{"formula": "cubic Co₂P", "sg": "Fm3̄m", "xc": "PBEsol", "lattice constant a [Å]": 5.095, "density [g/cm³]": 7.473, "mean distance to the nearest neighbour [Å]": 2.206, "shortest distance from P to its first shell of neighbours [Å]": 2.206, "longest distance from P to its first shell of neighbours [Å]": 2.206, "expt.": "Co2P (Pnma): density = 7.4 g/cm³ (pycnometry)"}
{"formula": "monoclinic MoS₂Se₂W", "sg": "Pm", "case": "(001) biaxial strain, ε = -1.5%", "xc": "GFN1-xTB (tight binding)", "remark": "doubtful: it relaxed to a cell whose proportions differ from the given one's by over 8%", "volume [Å³/atom]": 17}
{"formula": "orthorhombic Cd₂MnS₃", "sg": "Imm2", "case": "+0.75% [010] uniaxial strain", "xc": "PBEsol", "largest spin moment on one atom [μB]": 4.112, "energy relative to the unstrained cell [meV/atom]": 0.179, "uniaxial stress, positive in tension [GPa]": 0.368}
{"formula": "rhombohedral Hf₂N₅TaTi₂", "sg": "R3m", "xc": "SevenNet-0 (machine-learned potential)", "elastic constant C44 [GPa]": 145.5, "Poisson's ratio (Hill average)": 0.357, "longitudinal speed of sound in a polycrystal [km/s]": 6.065, "transverse speed of sound in a polycrystal [km/s]": 2.860, "elastic Debye temperature [K]": 435.1}
{"formula": "MoV3O8", "sg": "C2/m", "xc": "r2SCAN", "net moment [μB/atom]": 0.4}
{"formula": "orthorhombic InNi₃", "sg": "Pmmm", "xc": "PET-OMat-S (machine-learned potential)", "bulk modulus [GPa]": 151}
{"formula": "trigonal Hf₂S₆Ti", "sg": "P3̄m1", "xc": "PBE+D3(BJ)", "remark": "doubtful: the gap is so narrow that the bands may be inverted", "mean electron mass [m_e]": 0.83}
{"formula": "orthorhombic Al₈BaCa", "sg": "Cmmm", "case": "at the lattice parameters of BaSrAl₈", "xc": "HSE06", "calculated band gap [eV]": 0.0}
{"formula": "rhombohedral HfO₃Sn", "sg": "R3̄", "case": "(0001) biaxial strain, ε = -4.5%", "xc": "PBE0@PBE", "calculated band gap [eV]": 3.4}
{"formula": "tetragonal Co₆TiW", "sg": "P4/mmm", "case": "+2.25% (001) biaxial strain, out-of-plane dimension fixed", "xc": "PBE", "remark": "doubtful", "energy relative to the unstrained cell [meV/atom]": 18.36}
{"formula": "L10 AuCu", "xc": "LDA", "density of states within about 0.2 eV of the Fermi level [states/eV per atom]": 0.306, "mean Fermi velocity [10⁵ m/s]": 10.74}
{"formula": "cubic GaIn₃P₄", "sg": "P4̄3m", "xc": "PBEsol", "energy of formation [eV/atom]": -0.2}
{"formula": "orthorhombic O₃PbZr", "sg": "Amm2", "case": "(001) biaxial strain, ε = +2%", "xc": "GLLB-SC", "calculated band gap [eV]": 4.8}
{"formula": "MoReS2Se2", "sg": "P3m1", "case": "at 3 GPa", "xc": "optB88-vdW", "calculated band gap [eV]": 0.0}
{"formula": "nantokite (ClCu)", "xc": "PBE", "volume [Å³/atom]": 20, "expt.": "volume = 19.90 Å³/atom (diffraction)"}
{"formula": "trigonal Cu₂InO₄Sc", "sg": "P3̄m1", "xc": "PBEsol", "volume [Å³/atom]": 13}